BeHg₃Mg₃S₇ (space group #160) by PET-OMAD-S (machine-learned potential) => atomic volume 22 A^3/atom
InGaN2 (space group R-3m) by MACE-MPA-0 (machine-learned potential) => atomic volume 11 A^3/atom
BrCsI₂Sn perovskite (space group #123), Pmmm atomic arrangement by r²SCAN => atomic volume 45 A^3/atom
ordered In₀.₈Al₀.₂P₀.₂Sb₀.₈ (space group #99), pressure: 4 GPa by PBEsol => atomic volume 23 A^3/atom
In₂NP (space group #156), pressure: 1 GPa by PBEsol => atomic volume 20 A^3/atom
2H-SSeW by PBE+D3(BJ) => atomic volume 19 A^3/atom
metallic silver (Ag) (space group #166) by r²SCAN => atomic volume 17 A^3/atom; vs experiment: Ag (Fm-3m): volume = 17.06 Å³/atom (diffraction)
orthorhombic perovskite monostrontium ruthenate by MACE-MPA-0 (machine-learned potential) => atomic volume 13 A^3/atom; vs experiment: volume = 12.08 Å³/atom (diffraction)